{"formula": "B2 ZnY", "sg": "Pm-3m", "measured": "bulk modulus = 64.2 GPa (single crystal, from single-crystal elastic constants)", "xc": "PBEsol", "K0 [GPa]": 66}
{"formula": "SrPd3Au2", "sg": "#191", "xc": "SCAN", "DOS within ~0.2 eV of EF [states/eV per atom]": 0.581}